Computed values

MgAu<sub>5</sub>Te (P4/mmm, No. 123) by r²SCAN -> Au 5d orbital occupancy per atom 9.7, occupied Au 5d band center relative to the Fermi level -4.53 eV, Te 5s orbital occupancy per atom 1.9, occupied Te 5s band center relative to the Fermi level -11.55 eV, Te 5p orbital occupancy per atom 4.4, occupied Te 5p band center relative to the Fermi level -3.43 eV
CrI<sub>2</sub>·2H<sub>2</sub>O (C2/m, No. 12) by r²SCAN+U+rVV10 -> ⟨V<sub>Bader</sub>⟩(Cr) 12.4 Å^3, ⟨V<sub>Bader</sub>⟩(O) 18.2 Å^3, ⟨V<sub>Bader</sub>⟩(H) 2.4 Å^3, ⟨V<sub>Bader</sub>⟩(I) 47.0 Å^3
KEr<sub>2</sub>CuSe<sub>4</sub> (Cmcm, No. 63) by r²SCAN -> m*<sub>h</sub>,a 0.33 m0, c-axis hole effective mass 1.2 m0, hole effective mass along b 2.8 m0
CaIrGa3 (I4mm) by r²SCAN -> mean net atomic charge of Ca from Bader analysis 1.43 e, mean net atomic charge of Ir from Bader analysis -1.50 e, mean net atomic charge of Ga from Bader analysis 0.02 e
Nb6InSn (Pm-3) by r²SCAN -> C<sub>11</sub> 223 GPa, C<sub>12</sub> 138 GPa, C<sub>44</sub> 8.0 GPa
Li<sub>8</sub>AmO<sub>6</sub> (R-3, No. 148) by r²SCAN -> distance to the convex hull 10 meV per atom, crystal binding energy relative to isolated atoms 4.32 eV atom⁻¹, theoretical density 4.58 g/cm3, formation energy per atom including spin-orbit coupling -2.216 eV atom⁻¹
Pd<sub>3</sub>Cu (I4/mmm, No. 139) by r²SCAN -> ⟨V<sub>Bader</sub>⟩(Pd) 15.1 Å^3, ⟨V<sub>Bader</sub>⟩(Cu) 11.2 Å^3
Pd<sub>6</sub>GaGe (I-42m, No. 121) by r²SCAN -> ε<sub>2</sub>^inter(3 eV) 13, ε<sub>2</sub>^inter(5 eV) 7.4
ScZrPd (P4mm, No. 99) by r²SCAN -> scandium 3d density of states at the Fermi energy per eV per scandium atom 0.72, zirconium 4d density of states at the Fermi energy per eV per zirconium atom 0.78, palladium 4d density of states at the Fermi energy per eV per palladium atom 0.20
CaLa3Al8 (R3m) by r²SCAN -> mean atomic volume 22.1 A^3/atom
SrErCuS<sub>3</sub> (Cmcm, No. 63) by r²SCAN -> ⟨V<sub>Bader</sub>⟩(Sr) 18.6 Å^3, ⟨V<sub>Bader</sub>⟩(Er) 14.3 Å^3, ⟨V<sub>Bader</sub>⟩(Cu) 13.0 Å^3, ⟨V<sub>Bader</sub>⟩(S) 27.5 Å^3
IO2 (P21/c) by r²SCAN+rVV10 -> mean atomic volume 15.8 A^3/atom; vs experiment: volume 16.22 Å³/atom (298 K, diffraction)